Calculated properties

At the DFT (r2SCAN) level, GeO₈P₂Sr [C2/m, No. 12] shows a volume of 12 Å³ per atom. Experiment gives GeO8P2Sr (C2/c) a volume of 12.17 Å³/atom (293 K, diffraction).
At the DFT (r2SCAN) level, TlCu7S4 [P4/n] shows a nearest neighbours (Cu–S) of 2.19 Å and a nearest neighbours (Tl–S) of 3.33 Å.